Calculated properties

crystal, space group, system, experiment, theory, bulk modulus B [GPa]
NaCdF3, R3c, -, -, DFT (r2SCAN), 59
tetragonal LaRuCuP2, No. 129, spin polarization neglected, -, DFT (r2SCAN), 109
Ba2SrWO6, Fm-3m, -, -, DFT (r2SCAN), 116
cubic Gd2Mg2PdAg3, No. 224, -, -, DFT (PBE), 66
cubic LiPtZn2, No. 225, -, -, DFT (r2SCAN), 119
rhombohedral Gd2Mg3Al, No. 166, -, -, DFT (r2SCAN), 50
TlSe-type thallium indium telluride, -, -, "bulk modulus = 19.4 GPa (tetragonal TlSe-type (B37), powder, high-pressure synchrotron XRD)", r2SCAN+rVV10, 27
hexagonal YPt2Pb, No. 194, -, -, DFT (r2SCAN), 124